{"compound": "orthorhombic SrAl2ZrO6", "space_group": "Imm2, orthorhombic", "system": "pressurized to 1.5 GPa", "method": "PBE", "lattice parameter a [Å]": 5.348, "unit-cell edge length b [Å]": 7.489, "unit cell dimension c [Å]": 5.259, "mass density [g/cm3]": 5.185, "average nearest-neighbour interatomic distance [Å]": 1.969, "distance from aluminum to the closest atom in its first coordination shell [Å]": 1.850}
{"compound": "face-centered cubic Ni", "method": "LDA", "average volume per atom [Å³ per atom]": 10.0, "expt.": "volume = 10.94 Å³/atom (293 K, diffraction)"}
{"compound": "tetragonal Zr2TiN3", "space_group": "I4/mmm, tetragonal", "method": "PBE", "density of states within about 0.2 eV of the Fermi energy [states/eV per atom]": 0.382}
{"compound": "orthorhombic ZrTiSi2", "space_group": "Pmmm, orthorhombic", "system": "pressurized to 12 GPa", "method": "PBE", "density of states within about 0.2 eV of the Fermi energy [states/eV per atom]": 0.481, "average Fermi velocity [10⁵ m/s]": 5.194}
{"compound": "delta-ZrH2", "method": "SevenNet-l3i5 (machine-learned potential)", "remark": "doubtful: the cell is unstable against strain in DFT", "single-crystal elastic constant C11 [GPa]": 120.2, "single-crystal elastic constant C12 [GPa]": 143.8, "single-crystal elastic constant C44 [GPa]": 14.66}
{"compound": "trigonal Ru2Rh3Co3", "space_group": "P3m1, trigonal", "method": "WC", "density of states within about 0.2 eV of the Fermi energy [states/eV per atom]": 1.252, "near-EF spin polarization [%]": -19.39, "maximum site-projected spin moment [Bohr magnetons]": 1.804}
{"compound": "NaLiTaVO6", "space_group": "R3", "system": "-2.4% biaxial strain in the (11-20) plane", "method": "LDA", "average volume per atom [Å³ per atom]": 10.0}
{"compound": "PbAl2ZrO6", "space_group": "R32", "method": "SevenNet-l3i5 (machine-learned potential)", "remark": "without LO-TO splitting", "highest Γ-point phonon frequency [cm^-1]": 740}
{"compound": "tetragonal HfZr3O8", "space_group": "I-42m, tetragonal", "system": "+0.75% isotropic strain within the (110) plane", "method": "PET-OMat-S (machine-learned potential)", "average volume per atom [Å³ per atom]": 11.6}
{"compound": "orthorhombic Sr2Pt5Cd5", "space_group": "Amm2, orthorhombic", "method": "PBE", "remark": "doubtful: it includes the strain energy of another functional's geometry", "ΔEf [eV/atom]": -0.44}
{"compound": "tetragonal Sr2HfMnO6", "space_group": "P4/mmm, tetragonal", "system": "+2.4% isotropic strain within the (001) plane", "method": "PBEsol", "remark": "not the ground state", "calculated VBM–CBM gap [eV]": 0.00}
{"compound": "trigonal In2GaAl5N8", "space_group": "P3m1, trigonal", "method": "PBE+D3", "calculated VBM–CBM gap [eV]": 1.03}
{"compound": "Cd3Zn3S5Se", "space_group": "P3m1", "method": "PET-OMat-S (machine-learned potential)", "bulk modulus B0 [GPa]": 57}
{"compound": "3C-SiC", "system": "-2% isotropic strain within the (111) plane", "method": "rSCAN", "calculated VBM–CBM gap [eV]": 1.61, "expt.": "unstrained SiC (3C, F-43m): band gap = 2.36 eV (298 K)"}
{"compound": "Ba2VRuO6", "space_group": "P4/mmm", "system": "+1.2% shear strain between [100] and [001]", "method": "r2SCAN", "remark": "doubtful", "near-EF spin polarization [%]": 2.99}
{"compound": "trigonal Ni2Co3AgAl6", "space_group": "P-3m1, trigonal", "method": "PBEsol", "density of states within about 0.4 eV of the Fermi energy [states/eV per atom]": 0.616}
{"compound": "monoclinic Ru2CoNi", "space_group": "P2/m, monoclinic", "method": "SevenNet-l3i5 (machine-learned potential)", "average volume per atom [Å³ per atom]": 12.6}
{"compound": "hexagonal MoVTe4", "space_group": "P-6m2, hexagonal", "system": "ε_biax = +1.5% in the (0001) plane, all other strains zero", "method": "PBEsol", "density of states within about 0.2 eV of the Fermi energy [states/eV per atom]": 0.237, "near-EF spin polarization [%]": -37.20, "maximum site-projected spin moment [Bohr magnetons]": 1.061}
{"compound": "tetragonal Li2TaNbO6", "space_group": "P4/mmm, tetragonal", "method": "PBE", "ΔEf [eV/atom]": -2.52}
{"compound": "cubic SrHfO3", "space_group": "Pm-3m, cubic", "system": "pressurized to 20 GPa", "method": "LDA", "calculated minimum direct band gap [eV]": 3.886, "expt.": "SrHfO3 (Pnma): band gap = 6.1 eV (film, spectroscopic ellipsometry)"}
{"compound": "BaPbZr2O6", "space_group": "Pmm2", "system": "+1% biaxial strain in the (001) plane", "method": "PBE", "remark": "doubtful", "direction-averaged hole mass mh (harmonic mean) [mₑ]": 1.710}
{"compound": "Na3GaF6", "space_group": "Fm-3m", "method": "r2SCAN", "average volume per atom [Å³ per atom]": 12.9}
{"compound": "Hf4CN3", "space_group": "Pm-3m", "method": "AM05", "density of states within about 0.2 eV of the Fermi energy [states/eV per atom]": 0.270}
{"compound": "orthorhombic MnAs", "space_group": "Pnma, orthorhombic", "method": "PBEsol", "average volume per atom [Å³ per atom]": 13.6}